Simulation summary

crystal & space group & system & theory & remark & result & experimental value \\
\hline
B2 NiMn & Pm-3m & +1.5% uniaxial strain along [111] & MACE-MPA-0 (machine-learned potential) & - & V/N 12.7 Å3/atom & unstrained NiMn (Pm-3m): volume = 13.23 Å³/atom (diffraction) \\
monoclinic Sr4AgAs & P2/m & - & rVV10 & without LO-TO splitting & maximum zone-center phonon frequency (no LO-TO splitting) 144 cm⁻¹ & - \\
cubic dicalcium germanide (Ca2Ge) & Fm-3m & -1.5% isotropic strain within the (001) plane & LC-ωPBE & - & calculated direct gap E_g,dir 4.975 eV & - \\
tetragonal Fe3CoPt2 & P4/mmm & - & PBEsol+DMFT & - & maximum long-time d-shell magnetic moment in the paramagnetic phase 2.593 Bohr magnetons; max. d-shell μ_inst 2.822 Bohr magnetons & - \\